Calculated properties

At the LDA level, monoclinic potassium chlorate(V) shows an E_form of -1.07 eV atom⁻¹. Experiment gives it a formation enthalpy of -397.7 kJ/mol (298.15 K, National Bureau of Standards evaluation of thermochemical measurements).
At the LDA level, Ti2GaN (P63/mmc) shows a unit-cell parameter a of 2.954 angstrom and a cell length c of 13.042 angstrom. Experimentally, Ti2GaN (P63/mmc) has a = 3 Å.
According to revPBE, rock-salt rubidium bromide (Fm-3m, No. 225) has a cell volume per atom of 47.0 Å³ per atom. Experimentally, it has a volume of 40.65 Å³/atom (diffraction).
At the B3LYP level, orthorhombic SiSe2 (Ibam) (on the r2SCAN+rVV10 structure) (remark: it relaxed far from the starting structure) shows a computed Eg of 2.98 eV. As measured, SiSe2 (phase not stated) has a band gap of 2.4 eV.
At the revPBE level, tetragonal WSi2 (I4/mmm) shows an E_form of -0.31 eV atom⁻¹. Experimentally, it has a formation enthalpy of -92.9 kJ/mol (tetragonal).
According to HSE06, hexagonal chromium(I) hydride (remark: in its own antiferromagnetic order) has a magnetic moment of 0.00 μB/atom.
At the QSGW level, RbAuCl4 (C2/c) (on the r2SCAN+rVV10 structure) shows a computed Eg of 5.38 eV. As measured, RbAuCl4 (C2/c) has an optical gap of 2.37 eV (layered ABX4 type, monoclinic, powder absorption spectroscopy).
According to MS2, Pd2Ga (Pnma) has a cell volume per atom of 14.3 Å³ per atom. When Pd2Ga (Pnma) is measured, the volume is 14.43 Å³/atom (295 K, diffraction).
At the PBE level, Sr2ZnSn2OS6 (P-42_1m, No. 113) shows an E_form of -1.22 eV atom⁻¹.
At the rVV10 level, Ge (germanium) shows a bulk modulus B0 of 56 GPa. Measurements on Ge (Fd-3m) find a bulk modulus of 77.2 GPa (diamond, 298 K).
At the B3LYP level, Tl2Cu2SnS4 (Ibam) shows a computed Eg of 2.00 eV. When it is measured, the band gap is 1.4 eV (powder).
According to vdW-DF3-opt2, orthorhombic gadolinium orthoaluminate has a cell volume per atom of 10.4 Å³ per atom. As measured, GdAlO3 (Pnma) has a volume of 10.38 Å³/atom (295 K, diffraction).
According to vdW-DF2, RbY(TeO3)2 (Pnma, No. 62) has a cell volume per atom of 19.5 Å³ per atom. Experimentally, it has a volume of 17.90 Å³/atom (298 K, diffraction).
At the r2SCAN level, orthorhombic strontium hafnium oxide (Pnma, No. 62) shows a unit-cell parameter a of 5.782 angstrom, a unit-cell edge length b of 8.145 angstrom and a cell length c of 5.759 angstrom. Experiment gives it a = 4.069 Å (perovskite, on the paper's own axes).
At the CAM-B3LYP level, Tl4CdI6 (thallium cadmium iodide) (P4/mnc, No. 128) (geometry from r2SCAN plus rVV10 nonlocal correlation) shows a computed Eg of 5.11 eV. Experimentally, Tl4CdI6 (P4/mnc) has a band gap of 2.8 eV (direct).
At the PBEsol level, spinel Yb2CdS4 shows an E_form of -1.39 eV atom⁻¹.